Formula, Symmetry, Case, measured, Functional, Remark, Result
monoclinic BaGeS₃, P2₁/c, -, -, r2SCAN, -, shear modulus 15 GPa; Young's modulus 39 GPa
tetragonal Mg₂NiSc, I4/mmm, -, -, r2SCAN, -, bulk modulus 58 GPa
rhombohedral Ge₂NbNi₂Sc, R3m, -, -, r2SCAN, -, bulk modulus 148 GPa
rhombohedral F₃LiV, R3c, temperature: 300, -, Boltzmann equation in the hybrid HSE06, without scattering by spins, mean lattice thermal conductivity at 300 K by the Boltzmann equation in HSE06 3.61 W/(m K); lattice thermal conductivity in its worst direction at 300 K by the Boltzmann equation in HSE06 3.47 W/(m K); ratio of the best direction's lattice thermal conductivity to the worst's at 300 K by the Boltzmann equation in HSE06 1.12
orthorhombic Bi₂GeO₅, Cmc2₁, -, -, ensemble Monte Carlo (on r2SCAN's valleys corrected by HSE06), -, fall of the electrons' velocity between the field of its maximum and twice that field at 600 K 21 %; maximum drift velocity of electrons at 600 K 0.839 10⁷ cm/s; field at which electrons reach 90% of their maximum velocity at 600 K 900 kV/cm; electron mobility along the field by Monte Carlo at 600 K 10 cm²/(V s); field at the electrons' peak velocity at 600 K 1300 kV/cm; mean energy of electrons at 100 kV/cm and 600 K 0.080 eV
triclinic HO₅PSn, P-1, -, -, r2SCANh, -, energy of formation -1.99 eV/atom
orthorhombic Cu₅K₂Te₅, Cmcm, -, -, "r2SCAN+rVV10, with independent particles", -, film's extinction coefficient k at 248 nm 1.97; film's refractive index n at 248 nm 2.33
LiCu2Ge, Fm-3m, -, volume = 12.78 Å³/atom (diffraction), r2SCAN, -, volume 12.4 Å³/atom
tetragonal CdMgSe₄Zn₂, I-42m, -, -, r2SCAN, -, lattice thermal conductivity along a at 300 K by the Boltzmann equation in r2SCAN 7.63 W/(m K); lattice thermal conductivity along b at 300 K by the Boltzmann equation in r2SCAN 7.63 W/(m K); lattice thermal conductivity along c at 300 K by the Boltzmann equation in r2SCAN 7.00 W/(m K); free path beyond which half of the heat is carried at 300 K by the Boltzmann equation in r2SCAN 112.7 nm; mean lattice thermal conductivity with one isotope of each element at 300 K by the Boltzmann equation in r2SCAN 7.67 W/(m K); share of the heat-carrying phonons' scattering that is by four-phonon collisions at 300 K by the Boltzmann equation in r2SCAN 15.8 %
monoclinic O₁₄P₄V₃, P2₁/c, -, -, r2SCAN+U, -, density 3.35 g/cm³; energy above competing phases 27 meV/atom; states at Fermi level 0.48 per eV per atom
tetragonal Mn₂PrSi₂(103) slab, I4/mmm, -, -, r2SCAN, -, surface energy 1.22 J/m2
cubic BeSe₄Zn₃, P-43m, -, -, Boltzmann equation in r2SCAN, -, "share of the lattice thermal conductivity that is tunnelling between modes at 300 K by the Boltzmann equation in r2SCAN 1.00 %; ratio of the best direction's lattice thermal conductivity to the worst's at 300 K by the Boltzmann equation in r2SCAN 1.00; lattice thermal conductivity in its worst direction at 300 K by the Boltzmann equation in r2SCAN 15.97 W/(m K); mean width of the phonons, as a share of their frequency, in r2SCAN at 300 K 0.7 %; mean lattice thermal conductivity at 300 K by the Boltzmann equation in r2SCAN 15.97 W/(m K)"
ilmenite magnesium titanate, -, -, volume = 10.25 Å³/atom (diffraction), HSE06+D3, -, volume 9.9 Å³/atom
Cu2CdO4, I41/a, -, -, r2SCAN+U, -, share of the heat-carrying phonons' scattering that is by four-phonon collisions at 300 K by the Boltzmann equation in r2SCAN+U 6.0 %
triclinic Cu₂O₂₄P₆Ti₃V, P1, -, -, r2SCAN+U, the magnetic order is undecided, largest atomic moment 1.43 μB; magnetisation 0.03 T; size of the spin polarisation at Fermi level 100 %; lead of parallel spins over the best other order 3 meV per magnetic atom
rhombohedral Li₅PdZn, R3m, -, -, r2SCAN, -, "spin polarisation of the current, negative for the minority spin 0.00 %; lowest plasma frequency of any direction 5.48 eV; highest plasma frequency of any direction 6.09 eV; resistivity times mean free path 12.0 10⁻¹⁶ Ω m²; resistivity times mean free path, along the best axis 11.0 10⁻¹⁶ Ω m²; resistivity times mean free path, along the worst axis 12.6 10⁻¹⁶ Ω m²"